DFT results

Task: estimate the r2SCAN result for Ta3W3N4 (space group P4mm).
Answer: D(E) averaged from about 0.2 eV below to about 0.2 eV above EF 0.268 states/eV per atom

Q: What does rVV10 give for Hf3S4Te2 (space group C2/m) (-1% biaxial strain in the (100) plane)?
A: The lowest optical phonon frequency at Γ (imaginary shown as negative) is 47.92 cm^-1.

Task: estimate the GFN1-xTB (tight binding) result for δ′-Ti2N (-2% (100) biaxial strain).
Answer: lowest optical phonon frequency at Γ (imaginary shown as negative) 196.4 cm^-1

Q: What does HSE06 give for Ti4S5O (space group C2) (remark: doubtful: the cell and its end members may not have kept one structure)?
A: The energy relative to the composition-weighted average of Ti2O3 and Ti2S3 in their Immm forms is 88.01 meV atom⁻¹.

Task: estimate the HSE06 result for Mo2Ru3Ni (space group P3m1) (under +1.5% shear between [11-20] and [1-100]).
Answer: calculated band-gap energy 0.00 eV

Task: estimate the WC result for RbAlS2 (space group Ama2).
Answer: calculated band-gap energy 3.27 eV

Task: estimate the WC result for Mg3NSb (space group Pm-3m) (with the lattice vectors of Mg3NBi).
Answer: calculated Eg^dir 1.002 eV
When Mg3NSb (Pm-3m) is measured, the smallest direct gap is 1.3 eV (film, 295 K, optical absorption onset).

Task: estimate the LDA result for TaMo2N3 (space group R32).
Answer: calculated band-gap energy 0.00 eV

Task: estimate the LAK result for BaAu (space group R-3m) (remark: doubtful).
Answer: D(E) averaged from about 0.2 eV below to about 0.2 eV above EF 0.485 states/eV per atom and ⟨vF⟩ 4.089 10⁵ m/s

Q: What does PBEsol give for Nb4Rh4Sn3Sb (space group P-43m) (+0.5% biaxial strain in the (111) plane)?
A: The D(E) averaged from about 0.4 eV below to about 0.4 eV above EF is 0.862 states/eV per atom, the E(ε) − E(0) is 0.786 meV atom⁻¹ and the average in-plane stress (tensile positive) is 1.291 GPa.

Q: What does optB86b-vdW give for In3Al2GaP5Bi (space group Cm) (remark: doubtful: it includes the strain energy of another functional's geometry)?
A: The E_form is -0.23 eV atom⁻¹.

Task: estimate the r2SCAN result for ScPb (space group Cmcm) (remark: without LO-TO splitting).
Answer: highest optical phonon frequency at Γ 202 cm^-1

Task: estimate the r2SCAN+D3(BJ) result for InS (space group R-3m).
Answer: cell volume per atom 26.5 Å^3/atom
In the lab, InS (Pnnm) shows a volume of 23.29 Å³/atom (diffraction).

Task: estimate the SCAN result for NiCo3GeSi3 (space group R3).
Answer: D(E) averaged from about 0.2 eV below to about 0.2 eV above EF 0.382 states/eV per atom

Task: estimate the SevenNet-0 (machine-learned potential) result for CaAl2P2 (space group R-3m).
Answer: E_form -0.76 eV atom⁻¹

Q: What does LDA give for 3R-MoSe2 (space group R3m) (+1.2% biaxial strain in the (0001) plane)?
A: The cell volume per atom is 19.6 Å^3/atom.

Task: estimate the r2SCAN+D3(BJ) result for ZrS3 (space group P2_1/m) (+3% uniaxial strain parallel to [010]).
Answer: cell length a 5.107 Å, b-axis lattice constant 3.743 Å, c 8.905 Å, density 3.686 g cm⁻³, nearest-neighbor distance averaged over all atoms 2.345 Å and smallest first-neighbour distance of zirconium 2.626 Å
In experiments on ZrS3 (P21/m), a = 5.111, b = 3.618, c = 8.973 Å (powder XRD at room temperature, on the paper's own axes). In experiments on unstrained ZrS3 (monoclinic, P21/m), the density is 3.66 g/cm³ (298 K).

Task: estimate the r2SCAN result for SnPb4Se2Te3 (space group R3m).
Answer: cell volume per atom 32.1 Å^3/atom

Q: What does PBEsol give for CrMo (space group Fd-3m)?
A: The cell volume per atom is 13.3 Å^3/atom.

Q: What does SevenNet-l3i5 (machine-learned potential) give for SnGeSi (space group Imm2)?
A: The E_form is 0.06 eV atom⁻¹.

Task: estimate the PBEsol result for SrNi (space group P6_3/mmc).
Answer: elastic stiffness constant C44 17.71 GPa, isotropic Poisson ratio (VRH) 0.294, speed of sound (longitudinal, polycrystalline) 3.859 km s⁻¹, S-wave velocity of the polycrystalline material 2.083 km s⁻¹ and Debye temperature ΘD from the average sound velocity 239.9 K

Q: What does HSE06 give for CoTe5 (space group P2/m) (remark: doubtful: it relaxed to a cell whose proportions differ from the given one's by over 8%)?
A: The E_form is 0.08 eV atom⁻¹.

Q: What does rVV10 give for WSnS2Se2 (space group R3m)?
A: The lowest optical phonon frequency at Γ (imaginary shown as negative) is 20.30 cm^-1.

Task: estimate the BLYP result for K2Li2SSe (space group P4mm).
Answer: lowest optical phonon frequency at Γ (imaginary shown as negative) 93.09 cm^-1

Task: estimate the PBEsol+SOC result for SrCoZn6 (space group P4/mmm).
Answer: calculated band-gap energy 0.00 eV

Task: estimate the PBEsol result for LuCuO2 (space group P6_3/mmc) (-1% (10-10) biaxial strain).
Answer: E(ε) − E(0) 2.607 meV atom⁻¹ and average in-plane stress (tensile positive) -2.951 GPa

Q: What does PBEsol give for ordered Mg0.8Zn0.2O (space group I4/m)?
A: The lowest optical phonon frequency at Γ (imaginary shown as negative) is 195.5 cm^-1, the ⟨ε∞⟩ is 3.540, the average lattice thermal conductivity at 300 K is 17.53 W/mK, the in-plane (⊥ c) lattice thermal conductivity at 300 K is 17.34 W/mK, the c-axis component of the lattice thermal conductivity tensor at 300 K is 17.90 W/mK and the orientation-averaged phonon thermal conductivity at 300 K for isotopically pure material is 18.08 W/mK.

Q: What does SOGGA give for Sr2CaTe3 (space group P-3m1)?
A: The cell volume per atom is 34.1 Å^3/atom.

Task: estimate the HSE06 result for BaMgAg2Au (space group Imm2).
Answer: E_form -0.35 eV atom⁻¹

Q: What does LDA give for SrPd2Al3 (space group P6/mmm)?
A: The cell volume per atom is 18.1 Å^3/atom.

Q: What does MGGAC give for Sb3Se2 (space group R-3m) (with the lattice vectors of Sb3Te2)?
A: The D(E) averaged from about 0.2 eV below to about 0.2 eV above EF is 0.771 states/eV per atom.

Task: estimate the BEEF-vdW result for PbSi8C (space group R3m).
Answer: calculated band-gap energy 0.00 eV